First-principles data

Crystal & Symmetry & System & expt. & Functional & Volume [Å³ per atom] \\
\hline
tetragonal GaAlV4O8 & I-4m2 & - & - & r2SCAN+U & 10 \\
trigonal copper indium selenide & P3m1 & - & CuInSe2 (I-42d): volume 24.30 Å³/atom (293 K, diffraction) & r2SCAN+rVV10 & 22 \\
cubic Ti3Ni8Zn5 & Pm-3m & - & - & DFT (r2SCAN) & 12 \\
rhombohedral InTiN2 & R-3m & - & - & DFT (r2SCAN) & 11 \\
cubic CaFe3Ti4O12 & Im-3 & - & - & r2SCAN+U & 10 \\
orthorhombic Ta3V & Cmmm & - & - & DFT (r2SCAN) & 17 \\
rhombohedral Fe3(OH)9·H2O & R3 & - & - & r2SCAN+U+rVV10 & 9 \\
monoclinic Sr2TeO5 & P21/c & - & - & DFT (r2SCAN) & 15 \\
tetragonal Ti2VCoZnSi & P4/nmm & - & - & DFT (r2SCAN) & 14 \\
cubic Fr2KSb & F-43m & - & - & r2SCAN+rVV10 & 46 \\
WMo2N6 & Pm & - & - & DFT (r2SCAN) & 15 \\
orthorhombic YZrIrO6 & Pca21 & - & - & DFT (r2SCAN) & 12 \\
hexagonal TiCrAs & P-62m & - & - & DFT (PBEsol) & 14 \\
orthorhombic SrSi2B2O8 & Pnma & - & volume 11.08 Å³/atom (diffraction) & DFT (r2SCAN) & 11 \\
tetragonal BaYZrPdAu & I4mm & - & - & DFT (r2SCAN) & 26 \\
NiBe2 & P-3m1 & - & - & DFT (PBEsol) & 8 \\
triclinic LaHfO2(AsO4) & P-1 & no spin & - & r2SCAN+rVV10 & 13 \\
orthorhombic Mn3InAl5 & Cmcm & - & - & DFT (r2SCAN) & 17 \\
hexagonal gallium(III) iodide & P6322 & no spin & GaI3 (P21/c): volume 41.08 Å³/atom (diffraction) & r2SCAN+rVV10 & 39 \\
triclinic Cu2NbO3 & P1 & - & - & DFT (r2SCAN) & 13 \\
tetragonal Ti7Mn8Ga & P4mm & - & - & DFT (r2SCAN) & 14 \\
tetragonal Th4C5 & I-42d & - & - & DFT (r2SCAN) & 17 \\
trigonal LaV2Cu2 & P-3m1 & - & - & DFT (r2SCAN) & 18 \\
monoclinic TlPb2O2I & P21/m & - & - & r2SCAN+rVV10 & 26 \\